Computed values

zirconium germanide ZrGe (Cmcm, orthorhombic) | GGA-PBE | electronic density of states near the Fermi level (within about 0.4 eV): 0.406 states/eV per atom
Na2MgC2O6 (R-3), at 5 GPa | GGA-PBE | V/N: 10.2 Å³/atom; vs lab value: Na2MgC2O6 (R-3) at ambient pressure: volume 10.54 Å³/atom (diffraction)
bcc Fe (Im-3m) | AM05 | electronic density of states near the Fermi level (within about 0.2 eV): 0.933 states/eV per atom | mean Fermi velocity ⟨v_F⟩: 4.130 10⁵ m/s | DOS spin polarization near E_F: 46.75 % | isotropic shear modulus μ (Hill approximation): 95.77 GPa | Hill Young's modulus E_H: 249.0 GPa | stiffness matrix element C11: 298.7 GPa; vs lab value: shear modulus 82 GPa (α bcc), Young's modulus 200 GPa (bcc, average), C11 234 GPa (bcc, single crystal, 298 K)
yttrium tantalum niobium oxide Y₂TaNbO₈ (P2, monoclinic), +3% [010] uniaxial strain | HSE06@PBE | theoretical band gap E_g: 5.64 eV
La-Mn-Zn compound LaMnZn₂ (P4/mmm, tetragonal) | SevenNet-l3i5 (machine-learned potential) | frequency of the lowest Γ-point optical mode (negative values denote imaginary frequencies): 92.08 cm-1
hydrophilite (CaCl₂), -2% isotropic strain within the (100) plane | HSE | theoretical direct band gap: 7.057 eV; vs lab value: unstrained CaCl2 (Pnnm): band gap 10.5 eV (single crystal, XPS and quantum yield)
hafnium zirconium oxide HfZr₃O₈ (P4̄m2, tetragonal), +1.5% isotropic strain within the (100) plane | GGA-PBE | V/N: 11.7 Å³/atom
X1-Lu₂SiO₅, -2.25% biaxial (001) strain at constant perpendicular cell length | GGA-PBE | hole conductivity effective mass (directional harmonic mean): 2.132 m_0 | average in-plane stress (σ_xx + σ_yy)/2 (tensile > 0): -9.430 GPa
CoCO3 (R-3c) | PBE+U | maximum atom-resolved spin moment: 2.766 μB
chromium telluride CrTe₂, ultrathin sheet, uniaxial Δa/a_0 = +0.8%, with a the shortest lattice vector | GGA-PBE | net magnetic moment μ: 0.79 μB per atom
NiSnO2Cl2, sheet, +1.5% uniaxial strain along a shortest lattice vector | HSEsol | net magnetic moment μ: 0.33 μB per atom
barium strontium chromium oxide BaSrCr₂O₆ (Fm3̄m, cubic) | GGA-PBEsol | V/N: 11.3 Å³/atom
tin aluminum nitride Sn₃AlN (Pm3̄m, cubic) | PET-OMat-S (machine-learned potential) | stiffness matrix element C11: 55.05 GPa | stiffness matrix element C12: 58.21 GPa | stiffness matrix element C44: 0.50 GPa
In₃AlGa₂P₃As₃ (P31c, trigonal) | GGA-PBE | formation enthalpy: -0.28 eV per atom
Au2ZnSiS4 (I-42m), at 4 GPa | PBE0@PBE | theoretical band gap E_g: 2.14 eV
hexagonal Ge2Bi2Te5 (P-3m1), -1% biaxial strain in the (0001) plane | rev-vdW-DF2 | theoretical band gap E_g: 0.58 eV
Co2NiAl (I4/mmm), +2.25% shear strain between [100] and [001] | RPBE | net magnetic moment μ: 0.73 μB per atom
bismuth tantalum selenide BiTaSe₄, ultrathin sheet, ΔL/L_0 = +1% along the in-plane direction orthogonal to a shortest lattice vector, other dimensions clamped | GGA-PBE | work function Φ: 5.51 eV
NbN (Fm-3m), on the lattice of HfN | r²SCAN | electronic density of states near the Fermi level (within about 0.2 eV): 0.526 states/eV per atom
InAlAsN (Pmm2), -1.5% biaxial strain in the (001) plane | GGA-PBE | mean Fermi velocity ⟨v_F⟩: 7.180 10⁵ m/s | energy difference ΔE with respect to the unstrained lattice: 3.641 meV/atom | average in-plane stress (σ_xx + σ_yy)/2 (tensile > 0): -1.990 GPa
niobium oxide Nb₂O₅ (Pmm2, orthorhombic) | GGA-PBEsol | formation enthalpy: -2.72 eV per atom; vs lab value: Nb2O5 (phase not stated): formation enthalpy -462.96 kcal/mol (298 K)
SiGe (P3̄m1, trigonal), -1.2% isotropic strain within the (0001) plane | GGA-PBEsol | V/N: 21.0 Å³/atom
Mg3GaP (Pm-3m) | GGA-PBE | ν_VRH: 0.297 | longitudinal wave speed c_L in a polycrystal: 5.195 km/s | transverse wave speed c_T in a polycrystalline solid: 2.792 km/s | Debye temperature from elastic constants: 323.6 K
AgGaSeTe (Cm, monoclinic), -2.4% [001] uniaxial strain | r²SCAN | longest Te–neighbour distance in the first coordination sphere: 3.256 Å